At the r²SCAN level, tetragonal AlSc4Mg3 (P4/mmm, tetragonal) shows a volume of 22.2 Å³/atom.
According to rVV10, rhombohedral TiSHCl (R3m, rhombohedral) (under biaxial strain of +0.8% in the (0001) plane) has a volume of 15.2 Å³/atom.
Experimentally, C4H6N6O3 (C2/c) at ambient pressure has a volume of 9.76 Å³/atom (100 K, diffraction). At the r2SCAN+D3(BJ)-ATM level, monoclinic C4H6N6O3 (C2/c, monoclinic) (at 3 GPa) shows a volume of 8.2 Å³/atom.
At the PET-OMat-S (machine-learned potential) level, monoclinic HgPb3Te4 (C2/c, monoclinic) (P1 ordering, 42% unlike pairs) shows a volume of 35.3 Å³/atom.
At the SCAN level, Zr2WAl (P4/mmm) shows a volume of 18.9 Å³/atom.
According to HSE06+D3(BJ), monoclinic SnNbHf2S8 (P2/m, monoclinic) (uniaxial [001] strain of +1%) has a volume of 20.6 Å³/atom.
Experiment gives unstrained CdSe (P63mc) a volume of 28.05 Å³/atom (diffraction). According to r²SCAN, NaCl-type CdSe (uniaxial [001] strain of -1.5%) has a volume of 22.9 Å³/atom.
According to CHGNet 0.3.0 (machine-learned potential), hexagonal GaMo2C (P-6m2, hexagonal) has a volume of 13.3 Å³/atom.